Simulation summary

* SrPbCl₆ in R3̄: HSE theoretical minimum direct band gap 2.815 eV
* K2Li4UO6 in P-3m1: MN12-SX theoretical energy band gap 4.1 eV
* cuprite (red copper oxide), +6.75% shear strain between [110] and [001]: BEEF-vdW theoretical minimum direct band gap 0.440 eV; vs experiment: unstrained Cu2O (Pn-3m): band gap 2.1 eV (298 K)
* C₆H₁₀INO₂ in P1̄, at 2 GPa: PET-OMat-S+D3(BJ) (machine-learned potential) volume 9 A^3/atom; vs experiment: C6H10INO2 (P-1) at ambient pressure: volume 10.57 Å³/atom (293 K, diffraction)